Computed values

CsBe2I5 [C2], sulfur dopant on an iodine site (site 1 of 3), 1/20 substitution
functional: HSE06
cell length a: 12.04 Å
lattice constant b: 6.300 Å
lattice parameter c: 8.506 Å
⟨d⟩ from the doped site to its 2 NNs: 2.049 Å
relative change in volume per atom: -0.452 %

VAl12 [Im-3], (001) slab, 3.8 Å thick layer
functional: r2SCAN+rVV10
remark: doubtful
DOS spin polarization near EF: 14.43 %

ordered In0.25Al0.75P [P-4m2]
functional: HSE06
calculated largest Eg near the Fermi energy: 2.228 eV
calculated energy gap between occupied and unoccupied states: 2.228 eV

K3BiAs6Se12 [P-3], neutral interstitial selenium, supercell size: 44 atoms
functional: r2SCAN
largest displacement magnitude among host-lattice atoms: 1.206 Å

Cs2PdCuCl6 [I4/mmm], neutral Cs interstitial, 30-atom cell, from the pure elements
functional: optPBE-vdW
remark: doubtful: it includes the strain energy of another functional's geometry
E_f: 0.79 eV

Ca2NiWO6 [P2_1/c], (010) slab, 11.0 Å thick layer
functional: HSE06
electron affinity χ: 3.06 eV

LiO [P-6m2]
functional: MACE-MPA-0+D3(BJ) (machine-learned potential)
atomic volume: 8.4 Å³/atom
observed: LiO (P63/mmc): volume = 8.47 Å³/atom (diffraction)

Mg2Cd2S3Te [R3m], (11-20) surface, 10.5 Å film
functional: HSE06
valence band maximum below the vacuum level: 6.04 eV

InGa4Te7 [Pmn2_1], silicon dopant on a gallium site (site 2 of 2), 1/8 substitution
functional: LDA
calculated largest Eg near the Fermi energy: 0.709 eV
calculated energy gap between occupied and unoccupied states: 0.000 eV

SrCuFe2F8 [Cmmm]
functional: TM
magnetic moment per atom: 0.75 μB per atom

LaAuSi [P-6m2]
functional: PET-OMat-S (machine-learned potential)
G_VRH: 38.27 GPa
Hill-averaged Young's modulus: 99.67 GPa
single-crystal elastic constant C11: 157.8 GPa
single-crystal elastic constant C12: 70.45 GPa
single-crystal elastic constant C13: 56.28 GPa
single-crystal elastic constant C33: 99.85 GPa

InGa5P2As4 [Cm], neutral gallium on the arsenic site (site 2 of 4), 36-atom supercell, referenced to the pure elements
functional: HSE06
remark: doubtful: it includes the strain energy of another functional's geometry
E_f: 2.28 eV

Au3Cu [I4/mmm], (100) slab, 9.9 Å thick layer
functional: r2SCAN+SOC
remark: doubtful: it includes the strain energy of another functional's geometry
E_surf: 1.21 J/m^2

KScSeTe [R3m]
functional: PET-OMAD-S+D3(BJ) (machine-learned potential)
compression modulus: 43 GPa

CeCoSb2 [P4/nmm], (101) slab, 11.8 Å thick layer
functional: GAM
remark: doubtful
magnetic moment per atom: 0.33 μB per atom

HfFePtAl [F-43m]
functional: HSE06
density of states within about 0.4 eV of the Fermi energy: 0.379 states/eV per atom
DOS spin polarization near EF: 12.38 %
largest on-site spin moment: 1.680 μB